First-principles data

| Compound | Symmetry | Case | Functional | Remark | Result | expt. |
|---|---|---|---|---|---|---|
| triclinic As2 Li4 O7 | P1̄ | - | r2SCAN | - | density 3.19 g/cm³; energy above competing phases 8 meV/atom; cohesive energy 4.39 eV/atom | - |
| rhombohedral Ca1 Sb2 Te4 | R3̄m | - | HSE06 | - | magnetic moment 0.0 μB/atom | - |
| D03 LaMg₃ | - | (110) slab | r2SCAN | - | adsorption energy of whole H2 in r2SCAN -0.22 eV | - |
| orthorhombic Pb1 S1 | Cmcm | - | HSE06+D3 | - | magnetic moment 0.0 μB/atom | - |
| tetragonal Cu2 Ga1 In1 S4 | I4̄2m | - | r2SCAN | - | volume 20 Å³/atom | - |
| Cu2In2Se3S | C2 | - | HSE06 | - | theoretical band gap 0.9 eV | CuInS0.5Se1.5 (alloy, I-42d): band gap 1.0 eV (film, spray pyrolysis) |
| Zn7BeIn8Al8O32 | Fmm2 | - | r2SCANh | - | theoretical band gap with spin-orbit coupling 3.26 eV; density 5.57 g/cm³; energy above competing phases 110 meV/atom | - |
| h-LiMnBO₃ | - | - | r2SCAN+U | - | magnetic moment 0.0 μB/atom | - |
| BaSeO4 | Pnma | gap: HSE06, wavelength: 589, thickness: 500 | r2SCAN+rVV10 with independent particles and HSE06's gap | - | spread of the onset of absorption between polarisations 0.22 eV; absorption coefficient at 589 nm 0.00 per μm; limiting solar efficiency of a film 500 nm thick 0.0 %; electronic permittivity by independent particles 3.06; Abbe number 59.1 | - |
| L12 ScPd₃ | Pm3̄m | neutral vacant Pd site | r2SCAN with the RPA's correction | - | energy of a vacancy of Pd with the RPA's correction 2.05 eV | - |
| cubic Pd | Fm3̄m | (111) slab | RPBE | - | adsorption energy of O by RPBE 1.359 eV; adsorption energy of OOH by RPBE 4.08 eV; adsorption energy of O less that of OOH by RPBE -2.72 eV | - |
| rhombohedral Bi4 Cd1 Ga4 S1 | R3m | - | r2SCAN+rVV10 | - | theoretical band gap 0.0 eV | - |
| rhombohedral Cd1 In4 Sb4 Se1 | R3m | - | HSE06 | - | magnetic moment 0.0 μB/atom | - |
| NaCl-type LaSb | - | (100) slab | LDA | - | surface energy 0.6 J/m2 | - |
| orthorhombic Ge1 Pt1 Sr2 | Cmcm | - | r2SCAN+rVV10 | - | density 7.37 g/cm³; energy above competing phases 64 meV/atom; cohesive energy 4.28 eV/atom; states at Fermi level 0.17 per eV per atom | - |
| cubic O27 Pb1 Sr26 | Fm3̄m | - | r2SCAN0 | - | formation energy -2.9 eV/atom | - |
| Al2SbP | I-42d | - | the study of doping limits (r2SCAN+rVV10, against HSE06's band edges) | - | n-type doping limit below the conduction-band bottom -0.56 eV; p-type doping limit above the valence-band top -0.31 eV | - |
| tetragonal As2 Cs1 Rh2 | I4/mmm | (001) slab | the study of adsorption in HSE06+D4 (starting from r2SCAN's structures) | - | adsorption energy of H by HSE06+D4 0.68 eV; adsorption energy of CO by HSE06+D4 -0.43 eV; adsorption energy of H less that of CO by HSE06+D4 1.11 eV | - |
| η-Mn₃N₂ | - | - | r2SCAN | - | largest atomic moment 3.39 μB; magnetisation 0.00 T; size of the spin polarisation at Fermi level 0.00 %; lead of parallel spins over the best other order -263 meV per magnetic atom | ordered moment 3.4 μB (for Mn, 11 K, neutron powder diffraction) |
| Al17O21N3 | P1 | Mn on Al's site | the study of a defect (r2SCAN, along one configuration coordinate) | - | width of the defect's emission band at half its height, at 300 K 0.84 eV; defect's Huang-Rhys factor 15.3 | - |
| orthorhombic Co1 Ge4 Y2 | Amm2 | - | r2SCAN | - | magnetic moment 0.0 μB/atom | - |
| triclinic Bi15 Lu16 Nb1 O48 | P1 | - | r2SCAN | the magnetic order is undecided | magnetic moment 0.0 μB/atom | - |
| Rh6AgIn5 | Cmmm | - | r2SCAN | - | shear modulus 72 GPa; Young's modulus 190 GPa | - |
| tetragonal As2 Cd1 | I4₁22 | - | r2SCAN | - | formation energy -0.2 eV/atom | formation enthalpy -17.6 kJ/mol, or -0.0608 eV/atom (298.15 K) |
| rhombohedral BaTiO3 | R3m | (12-32) surface | r2SCAN | - | surface energy 1.1 J/m2 | - |
| rhombohedral Mg1 O3 Zr1 | R3c | - | HSE06 | - | electronic permittivity 3.81; lowest optical vibration at Γ 198 cm⁻¹; highest vibration at Γ, with the longitudinal shift 765 cm⁻¹ | - |
| orthorhombic Fe4 Tc1 | Fmmm | (001) slab | RPBE | - | adsorption energy of O by RPBE -0.74 eV; adsorption energy of C by RPBE 1.22 eV; adsorption energy of C less that of O by RPBE 1.965 eV | - |
| cubic Co1 Tc1 Ti2 | Fm3̄m | (210) slab | r2SCAN | - | work function 4.0 eV | - |
| trigonal Cu4 Li3 Si2 | P3̄m1 | - | r2SCAN | - | shear modulus 56 GPa; Young's modulus 139 GPa | - |
| orthorhombic Mg4 Se5 Zn1 | Cmc2₁ | (310) slab | r2SCAN+rVV10 | - | surface energy 0.6 J/m2 | - |
| monoclinic Ag2 Cd1 Si1 Te4 | Pc | (032) slab | r2SCAN | - | surface energy 0.2 J/m2 | - |
| cubic Be1 O27 Zn26 | F4̄3m | - | HSE06 | - | theoretical band gap 2.5 eV | - |